First-principles data

WC run on Ca2PtSe (space group P4/mmm, no. 123) finished: computed band gap E_g = 1.00 eV
r²SCAN run on Pb6HgSTe6 (space group R3m, no. 160) finished: computed band gap E_g = 0.43 eV
PBEsol+DMFT run on AgNi4Sn (space group F-43m, no. 216) finished: computed band gap E_g = 0.00 eV
HSE06 run on orthorhombic ruthenium diboride, under +2.25% shear between [001] and [100] finished: computed band gap E_g = 0.00 eV [experiment: unstrained RuB2 (Pmmn): band gap 0 eV (a metal, no gap)]
MS-B86bl run on WO2 (space group Fm-3m), +1% biaxial strain in the (001) plane, other dimensions held finished: computed band gap E_g = 0.00 eV
LMBJ run on CdB2O4 (space group Cccm), -0.8% uniaxial strain along [100] finished: computed band gap E_g = 6.04 eV
HSE06 run on 15R-ZnS (space group R3m), +1.6% biaxial strain in the (0001) plane, other dimensions held finished: computed band gap E_g = 3.31 eV [experiment: unstrained ZnS (sphalerite, F-43m): band gap 3.6 eV (at Γ)]
HSEsol+SOC run on NbSb2 (niobium diantimonide) (space group Immm, no. 71) finished: computed band gap E_g = 0.00 eV
optB88-vdW run on In4NSbPAs (space group Cm, no. 8), -0.75% axial strain in the [010] direction finished: computed band gap E_g = 0.00 eV
HSE06 run on cubic antiperovskite Ca3AuN finished: computed band gap E_g = 0.00 eV
r²SCANh+SOC run on Sn2Ge2SSe3 (space group Pm, no. 6) finished: computed band gap E_g = 1.20 eV
evGW0@PBEsol run on Cd4Se3Te (space group Cm) finished: computed band gap E_g = 1.13 eV
HSE06 run on BaGaGeF (space group P4/nmm, no. 129) finished: computed band gap E_g = 0.00 eV
PBEsol run on Ti3CN2 (space group I4/mmm, no. 139) finished: computed band gap E_g = 0.00 eV
optB88-vdW run on Sn3S3Se2Te (space group R3, no. 146) finished: computed band gap E_g = 0.30 eV
HSE12s run on MgScIrRh (space group F-43m, no. 216) finished: computed band gap E_g = 0.00 eV
PBEsol run on CaCoSn (space group P4/nmm) finished: computed band gap E_g = 0.00 eV
rVV10 run on AgIn2SnBi (space group P3m1, no. 156) finished: computed band gap E_g = 0.00 eV
HSE06+D3(BJ) run on MgBiSbF12 (space group P1, no. 1), (001) biaxial strain, ε = +1.5% finished: computed band gap E_g = 5.26 eV
HSE06+D3(BJ) run on Hf2TaWS4Se4 (space group C2/m, no. 12) finished: computed band gap E_g = 0.00 eV
optB88-vdW run on K2TlBiI4Br2 (space group P1) finished: computed band gap E_g = 2.13 eV
r²SCAN0 run on Ba2MgS2Br2 (space group I4/mmm, no. 139) finished: computed band gap E_g = 4.43 eV
HSE12s run on AlBAs2 (space group P-4m2), -3% biaxial strain in the (100) plane, other dimensions held finished: computed band gap E_g = 0.82 eV
AM05 run on rhombohedral BaTiO3 (space group R3m), at 5 GPa finished: computed band gap E_g = 2.05 eV [experiment: BaTiO3 (tetragonal, P4mm) at ambient pressure: band gap 3.2 eV]